DFT results

Q: What does PET-MAD-S 1.6 (machine-learned potential) give for Rh2ZnIn in P4/mmm?
A: The volume is 14.9 Å^3/atom.

Task: estimate the DFT-PBEsol result for BiNbO4 in C2/c, No. 15 (biaxially strained by -1% in the (001) plane).
Answer: volume 12.9 Å^3/atom
Experiment gives unstrained BiNbO4 (P-1) a volume of 13.55 Å³/atom (diffraction).